Simulation summary

1. BaSbO3 [R-3]: DFT-r2SCAN (remark: without LO-TO splitting) highest zone-center phonon frequency 606 cm⁻¹ [measured: BaSbO3 (breathing-distorted cubic perovskite, Fm-3m): highest zone-centre phonon = 672 cm⁻¹ (powder, Raman scattering)]